Calculated properties

* Mg₂Cd₃S₅ [R3̄m]: r2SCAN volume per atom 19.3 Å^3/atom
* BaCaPb₂Sn₄O₁₂ [P4/mmm]: r2SCAN volume per atom 13.6 Å^3/atom
* Cu₄TiGeSe₆ [Cm]: SevenNet-0 (machine-learned potential) volume per atom 22.3 Å^3/atom
* Pt5Al [Cmmm]: PBEsol volume per atom 14.7 Å^3/atom
* Ba2Sr3Ta4O15 [P3m1]: SevenNet-l3i5 (machine-learned potential) volume per atom 14.2 Å^3/atom
* CoTeBr [R3m]: LDA+U volume per atom 21.8 Å^3/atom
* Mo₃IrPt₂ [P2/m]: MACE-MPA-0 (machine-learned potential) volume per atom 15.1 Å^3/atom
* hafnium nitride [P6₃/mmc]: PBEsol volume per atom 11.4 Å^3/atom [measured: HfN (Fm-3m): volume = 11.53 Å³/atom (diffraction)]
* cubic perovskite barium ruthenate [Pm3̄m]: r2SCAN volume per atom 13.0 Å^3/atom [measured: BaRuO3 (R-3m): volume = 13.78 Å³/atom (diffraction)]
* Al₄Te₄BrClI₂ [P1]: HSE06+D3 volume per atom 37.1 Å^3/atom
* RbKCdO₂ [I4mm]: PBEsol volume per atom 22.5 Å^3/atom
* AuSeO₄ [I4̄]: SOGGA volume per atom 14.7 Å^3/atom
* K₂Sn₃Te₅ [C2/m]: r2SCAN volume per atom 37.8 Å^3/atom
* BeCd₃S₄ [I4̄2m]: r²SCAN+rVV10 volume per atom 21.8 Å^3/atom
* Li₂TlI₂Cl [I4̄2m]: HISS volume per atom 31.0 Å^3/atom
* HfTiTa₂Si₂ [Fmm2]: SG4 volume per atom 16.9 Å^3/atom